Simulation summary

## Ga₆SbAs₅ (Cm, monoclinic)
PET-MAD-S 1.6 (machine-learned potential) results
remark: without LO-TO splitting
highest optical phonon frequency at Γ: 277 1/cm

## Hg₃As₂I₂ (C2/m, monoclinic), at 1 GPa
MACE-MPA-0+D3(BJ) (machine-learned potential) results
V/N: 29.6 Å3/atom

## MgAsSe₃ (R-3, rhombohedral)
r²SCAN+rVV10 results
V/N: 24.8 Å3/atom

## YScPdCu (F-43m, cubic)
HSE06 results
theoretical energy gap: 0.00 eV

## AlPt (Pmma)
MACE-MPA-0 (machine-learned potential) results
V/N: 14.7 Å3/atom

## BaPdAg₂ (R-3m, rhombohedral)
PBEsol results
remark: without LO-TO splitting
highest optical phonon frequency at Γ: 179 1/cm

## K₂YO₆Cl (Fm-3m, cubic)
PBEsol results
remark: doubtful
hole eff. mass (directional harmonic avg.): 1.853 m0

## Al₅N₂P₃ (Imm2, orthorhombic)
GW (G0W0 from r²SCAN) results
theoretical direct gap Eg,dir: 1.149 eV

## W₄Se₅Te₃ (P3m1, trigonal), ε_[1-100] = +3%, uniaxial
rVV10 results
theoretical energy gap: 0.28 eV

## ScZrIr₂ (Fm-3m, cubic)
PBEsol results
density of electronic states g(E) within roughly 0.2 eV on either side of the Fermi level: 0.778 states/eV per atom
Fermi velocity averaged over the Fermi surface: 4.845 10⁵ m/s
Drude plasma energy ħω_p averaged over directions: 5.974 eV
⟨ρλ⟩ (orientational average): 7.906 10⁻¹⁶ Ω m²

## AgZnPO₄ (I-4, tetragonal)
MACE-MPA-0 (machine-learned potential) results
E_f: -1.77 eV per atom

## TiTa₂C₂ (Immm, orthorhombic)
PET-OMAD-S (machine-learned potential) results
remark: without LO-TO splitting
highest optical phonon frequency at Γ: 684 1/cm

## Rb₂MgI₃Cl (Immm, orthorhombic)
PBEsol results
θD from the mean sound velocity: 128.0 K

## CdSO₄ (Cmcm, orthorhombic)
r²SCAN results
shear modulus (VRH average): 29.65 GPa
VRH-averaged elastic modulus E: 76.94 GPa
Voigt-Reuss-Hill Poisson ratio ν_VRH: 0.298
longitudinal acoustic velocity (polycrystalline average): 4.844 km s⁻¹
polycrystalline transverse sound velocity: 2.600 km s⁻¹

## Sr₂SCl₂ (R-3m, rhombohedral)
PET-OMAD-S+D3(BJ) (machine-learned potential) results
elastic stiffness constant C44: 13.86 GPa
Voigt-Reuss-Hill Poisson ratio ν_VRH: 0.278

## Rh2Ga2Sn (P-3m1)
vdW-DF results
B0: 97 GPa

## Mo4Al3Pt (Cmm2)
r²SCAN results
E_f: -0.25 eV per atom

## ScInN₂ (Pmmn, orthorhombic), at 6 GPa
r²SCAN results
theoretical energy gap: 2.21 eV

## SnZrCl₆ (R-3, rhombohedral), ε_[0001] = +1.6%, uniaxial
SOGGA results
remark: without LO-TO splitting
highest optical phonon frequency at Γ: 322 1/cm

## ZrSe2 (R-3m), at 3 GPa
SOGGA11 results
theoretical energy gap: 0.00 eV
observed: ZrSe2 (P-3m1) at ambient pressure: band gap 1.18 eV

## Ni₂Zn₂Ge (P-3m1, trigonal)
r²SCAN results
V/N: 13.4 Å3/atom

## Al₃BP₄ (Cm, monoclinic)
r²SCAN results
average nearest-neighbor distance around B (CN = 4): 2.111 Å
average nearest-neighbor distance around Al (CN = 4): 2.340 Å

## beta-Nb₂N
PBEsol results
V/N: 13.2 Å3/atom

## 2H delafossite CuAlO₂, -3.6% biaxial (11-20) strain at constant perpendicular cell length
PBEsol results
static dielectric constant ε0: 9.6
observed: unstrained CuAlO2 (R-3m): static permittivity 9.3 (single crystal, in the basal plane, infrared reflectance and fringe fit)